1. Fe3Al (space group I4/mmm): DFT (r2SCAN) DOS near EF (about ±0.2 eV) 0.767 states/eV per atom, electron spin polarization in an energy window around EF -50.18 %, maximum site-projected spin moment 2.553 μB [measured: Fe3Al (D03, Fm-3m): ordered moment 1.46 μB (for Fe, 298 K, A site, neutron diffraction)]
2. Cd2SnO3 (space group P-3m1): revTPSS DOS near EF (about ±0.2 eV) 0.138 states/eV per atom
3. In5Ga3Sb4As4 (space group R3m): PET-MAD-S 1.6 (machine-learned potential) compression modulus 50 GPa
4. SnSe2 (space group R-3m): r2SCAN+D3(BJ) (remark: doubtful) volume 26.7 Å³/atom [measured: SnSe2 (P-3m1): volume 25.73 Å³/atom (diffraction)]
5. Ba2CN2H2 (space group P-3m1): B1WC (remark: without LO-TO splitting) highest optical phonon frequency at Γ 2116 cm⁻¹
6. Ti4Co2AgIn4 (space group P2/m): DFT (r2SCAN) unit cell dimension a 7.237 Å, b-axis lattice constant 3.081 Å, c 8.683 Å, calculated density 7.533 g/cm³, average nearest-neighbor distance ⟨dNN⟩ 2.580 Å, conventional unit cell angle β 93.86 deg
7. BaMnCO3F2 (space group P63/m), spins alternating (0001) planes: DFT-PBEsol maximum site-projected spin moment 4.196 μB, energy referenced to the solution from a ferromagnetic initial guess -0.42 meV per Mn atom
8. Nb7Mo (space group P4/mmm), under biaxial strain of +1.5% in the (110) plane: GFN1-xTB (tight binding) strain energy per atom 4.367 meV per atom, mean in-plane stress σ∥ (positive = tensile) 2.278 GPa
9. Ti6Ge2Ta (space group P-62m): PET-MAD-S 1.6 (machine-learned potential) (remark: without LO-TO splitting) highest optical phonon frequency at Γ 289 cm⁻¹
10. MgPd3 (space group Pmmn): PET-MAD-S 1.6 (machine-learned potential) formation energy per atom -0.46 eV/atom
11. WIrCu4 (space group F-43m): DFT (r2SCAN) Poisson's ratio (Hill) 0.315, aggregate compressional wave velocity VP 5.234 km s⁻¹, vt (polycrystal) 2.719 km s⁻¹, θD from the mean sound velocity 392.9 K
12. In4AlPBi4 (space group Imm2): SCAN+rVV10 DOS near EF (about ±0.2 eV) 0.078 states/eV per atom